Computed values

Ba2LaSc2O6 (space group I4/mmm) / DFT-r2SCAN / calculated band gap: 0.00 eV
Bi2GeO4(SO4) (space group I-4) / DFT-HSE06 / calculated band gap: 4.16 eV
Na6LiAl3Ge2O12 (space group P2/m) / DFT-HSE06 / calculated band gap: 5.45 eV
LaY3N4 (space group Pmn21) / DFT-HSE06 / calculated band gap: 1.95 eV
KAg23Ni7AuF48 (space group P-1) / r²SCAN+U / calculated band gap: 0.00 eV
SiS2F12 (space group R-3) / DFT-HSE06 / calculated band gap: 7.19 eV
Li2Zn5As4 (space group P-42m) / DFT-r2SCAN / calculated band gap: 0.00 eV
Sr2CaWO6 (space group P21/c) / PBE0 / calculated band gap: 5.46 eV [measured: band gap 3.51 eV (double perovskite, powder, optical gap quoted from earlier work)]
Cs2CaO2 (space group Ibam) / G0W0 with spin-orbit coupling / calculated band gap: 4.29 eV
TlAgZn14S16 (space group P-4m2) / r²SCANh / calculated band gap: 1.47 eV
AgNbO3 (space group R3c) / DFT-HSE06 / calculated band gap: 3.70 eV [measured: AgNbO3 (phase not stated): band gap 2.9 eV]
Be4PaN4 (space group P4/nbm) / DFT-HSE06 / calculated band gap: 1.50 eV